Simulation summary

Q: What does LDA give for Pb2SbVO6 (#38) (uniaxially strained by +2% along [010])?
A: The calculated VBM–CBM gap is 0.00 eV.

Task: estimate the SCAN result for intermetallic IrMo2Al (#123).
Answer: calculated VBM–CBM gap 0.00 eV

Task: estimate the PBEsol result for the cobalt iron nitride CoFeN2 (#115) (+1.6% biaxial strain parallel to (001)).
Answer: calculated VBM–CBM gap 0.00 eV

Q: What does HSE03 give for ordered In0.75Al0.25N (#156)?
A: The calculated VBM–CBM gap is 0.96 eV.

Q: What does r2SCAN+rVV10 give for CdI2-type platinum diselenide (uniaxially strained by -3% along [1-100]) (remark: doubtful: it relaxed to a cell whose proportions differ from the given one's by over 8%)?
A: The calculated VBM–CBM gap is 0.00 eV.
Experimentally, PtSe2 (1T, P-3m1) has a band gap of 0.62 eV (film, bilayer, scanning tunneling spectroscopy).

Q: What does r2SCAN+D3(BJ) give for anti-CdCl2-type Cs2O (R-3m) (-1.2% biaxial strain in the (0001) plane)?
A: The calculated VBM–CBM gap is 1.57 eV.
In the lab, unstrained Cs2O (R-3m) shows a band gap of 2.0 eV.

Q: What does PBE+D2 give for Al4N3As (Amm2)?
A: The calculated VBM–CBM gap is 0.00 eV.

Q: What does RPBE give for monoclinic Li2ZrO3 (C2/c) (-1% biaxial strain in the (001) plane)?
A: The calculated VBM–CBM gap is 3.88 eV.
Measurements on unstrained Li2ZrO3 (C2/c) find a smallest direct gap of 5.5 eV (powder, UV-vis diffuse reflectance).